formula  space group  case  functional  remark  result  experimental value
MgMnO2  No. 156  -  PBEsol  not the ground state; without LO-TO splitting  highest phonon wavenumber at q = 0 (without LO–TO splitting) 501 cm⁻¹  -
HfSSe  -  sheet  PBEsol  -  electron affinity χ 5.06 eV  -
SnGe2SeTe2  No. 164  -  TPSS  doubtful: it includes the strain energy of another functional's geometry  formation energy from the elements -0.21 eV atom⁻¹  -
YScInN3  No. 44  -  revPBE  -  electron effective mass m* 0.40 m_e  -
SiGe  No. 44  -  LDA  -  calculated E_gap 0.32 eV  Si0.5Ge0.5 (alloy, amorphous): optical gap 1.45 eV (film, hydrogenated a-Si,Ge:H, about 50 at.% Ge, glow discharge, Tauc plot)
NbSSe  No. 160  -  optB88-vdW  -  calculated E_gap 0.00 eV  -
chalcopyrite MgSiN2  -  uniaxial strain ∥ [001]: +1%  revPBE  doubtful: the differences between the cells may be largely numerical noise or rounding  electron effective mass m* 0.42 m_e  -
Zr3Ag  No. 221  -  EAM (force field)  -  V/N 21.9 Å³ per atom  Zr3Ag (P4/mmm): volume 20.78 Å³/atom (diffraction)
WMo3Se6Te2  P3m1  -  HSE06@PBE  -  calculated min. direct gap 1.604 eV  -
NbMoSe4  No. 187  -  PBE+D3(BJ)  -  electronic density of states near the Fermi level (within about 0.2 eV) 0.468 states/eV per atom  -
wurtzite ZnO  P63mc  +1.5% uniaxial strain along [11-20]  PBE+D3  without LO-TO splitting  highest phonon wavenumber at q = 0 (without LO–TO splitting) 521 cm⁻¹  unstrained ZnO (P63mc): highest zone-centre phonon 551.7 cm⁻¹ (single crystal, 10 K, inelastic neutron scattering)
SnGeSb4Te8  -  sheet, +2% uniaxial strain along a shortest lattice vector, other dimensions held  GLLB-SC  -  calculated E_gap 0.87 eV  -
Zr2Si4C5Ge  P3m1  -  PBEsol  -  calculated E_gap 0.00 eV  -
willemite-II Si3N4  -  biaxial ε∥ = +2%, (001) plane  HSE06@PBE  -  calculated min. direct gap 5.594 eV  unstrained Si3N4 (c (cubic), Fd-3m): band gap 4.8 eV
YInAl2N4  C2/m  -  PBEsol  -  frequency of the lowest Γ-point optical mode (negative values denote imaginary frequencies) 144.0 cm⁻¹; orientationally averaged electronic relative permittivity εr,∞ 7.765; static refractive index n(0) averaged over directions 2.787  -
LuCu4Al8  No. 139  -  rev-vdW-DF2  -  V/N 15.2 Å³ per atom  -
hcp Ti  -  uniaxial strain ∥ [0001]: +0.75%  PET-OMAD-S (machine-learned potential)  -  V/N 16.8 Å³ per atom  unstrained Ti (P63/mmc): volume 17.66 Å³/atom (diffraction)
InGa3Al2P2As4  No. 1  P1 atomic arrangement with 50% mixed pairs  GFN1-xTB (tight binding)  -  V/N 23.0 Å³ per atom  -
CaB6  No. 221  -  PBE  -  GH 84.37 GPa; VRH-averaged elastic modulus E 212.9 GPa; elastic stiffness constant C11 429.4 GPa; elastic stiffness constant C12 8.77 GPa; elastic stiffness constant C44 40.76 GPa  Young's modulus 451 GPa (298 K)
Sn3Si  P3m1  -1.5% uniaxial strain along [0001]  GFN1-xTB (tight binding)  -  strain energy 1.557 meV per atom; tension-positive uniaxial stress -0.994 GPa  -
LaSc3N4  No. 65  Imma atomic arrangement with 42% mixed pairs  PBEsol  doubtful: it includes the strain energy of another functional's geometry  formation energy from the elements -1.96 eV atom⁻¹  -
Sn2PNCl2  -  sheet  r²SCAN  -  formation energy from the elements -0.29 eV atom⁻¹  -
SiBr4  No. 14  uniaxial strain ∥ [001]: +1.5%  LDA  -  electron effective mass m* 0.67 m_e  -
MoSi2-type AlAu2  No. 139  -  CHGNet 0.3.0 (machine-learned potential)  without LO-TO splitting  highest phonon wavenumber at q = 0 (without LO–TO splitting) 216 cm⁻¹  -
Bi3InSe3Te3  No. 160  -  PBE+D3(BJ)  doubtful: the gap is so narrow that the bands may be inverted  electron effective mass m* 0.14 m_e  -
ScB3O6  C2  -  LAK  -  hole eff. mass (directional harmonic avg.) 2.198 m_e  -
ZrTiSi4  No. 38  -  AM05  doubtful: it includes the strain energy of another functional's geometry  formation energy from the elements -0.74 eV atom⁻¹  -
In2PAs  No. 160  -  HSE06  -  calculated min. direct gap 0.547 eV  -
monoclinic TcO2  -  -  optB86b-vdW  -  electronic density of states near the Fermi level (within about 0.4 eV) 0.534 states/eV per atom  -
Cr2CN  No. 187  biaxial ε∥ = -1.2%, (10-10) plane  PET-OMat-S (machine-learned potential)  -  V/N 8.0 Å³ per atom  -
MoSeTe  -  2D slab, uniaxial ε = -3% along the shortest lattice translation  LAK  doubtful  ionisation energy 4.70 eV  -
NaSnHBr2  P4/mmm  -  PET-MAD-S 1.6 (machine-learned potential)  -  frequency of the lowest Γ-point optical mode (negative values denote imaginary frequencies) -694.9 cm⁻¹  -